## MgTlF3 fluoroperovskite
HSE06 hybrid DFT results
calculated band gap: 5.24 eV

## Ga2CuLi4AsS8 in P-42m
an optimally tuned hybrid with spin-orbit coupling results
calculated band gap: 2.44 eV

## SrAcMgO6As in Pnma
HSE06 hybrid DFT results
calculated band gap: 3.99 eV

## GaSiTe in R-3m
HSE06 hybrid DFT results
calculated band gap: 1.17 eV

## Cr21KS36 in P-3m1
r2SCAN meta-GGA results
calculated band gap: 0.00 eV

## Ti5TcO12 in P-421m
HSE06 hybrid DFT results
calculated band gap: 2.16 eV

## AgGePH3I2Br in Cc
HSE06 hybrid DFT results
calculated band gap: 2.65 eV

## ordered Mg0.75Cd0.25VF4 in Immm
r2SCAN+U results
calculated band gap: 1.95 eV

## Sn6PrLa in Fm-3m
r2SCAN meta-GGA results
remark: 4f levels left out
calculated band gap: 0.00 eV

## ULa2O6 in Fddd
HSE06 hybrid DFT results
calculated band gap: 3.07 eV

## Sr2Ba2GeTe2 in Fdd2
HSE06 hybrid DFT results
calculated band gap: 1.28 eV

## ramsdellite MnO2 in Pnma
HSE06 hybrid DFT results
calculated band gap: 3.09 eV
experiment: MnO2 (P42/mnm): band gap = 0.26 eV (powder)

## Ba7Sr6Hg(O2)14 in P-1
an optimally tuned hybrid with spin-orbit coupling results
calculated band gap: 4.87 eV

## SiSe in Cmcm
HSE06+D3 results
calculated band gap: 0.43 eV

## Zr2Y6NaN9 in P-6m2
HSE06 hybrid DFT results
calculated band gap: 1.44 eV

## Pd2PtGa in P4/mbm
r2SCAN meta-GGA results
calculated band gap: 0.00 eV

## SrB4N5H in P21/c
HSE06 hybrid DFT results
calculated band gap: 4.00 eV

## AuYO3 in Pbcm
HSE06 hybrid DFT results
calculated band gap: 3.78 eV

## Ti3BaO7 in P21/m
HSE06 hybrid DFT results
calculated band gap: 4.01 eV

## Hf2Al2MgY2BaO12 in I-42d
HSEsol results
calculated band gap: 6.01 eV

## Al2Si2O7 in P21/c
r2SCAN0 results
calculated band gap: 8.67 eV

## ZnCu7Ni4 in P63
r2SCAN meta-GGA results
calculated band gap: 0.00 eV

## SnCdCu2Te3S in Cm
r2SCAN+rVV10 results
calculated band gap: 0.18 eV

## Bi7Cu8Ga(P2Se6)8 in C2
HSE06+D3 results
calculated band gap: 1.46 eV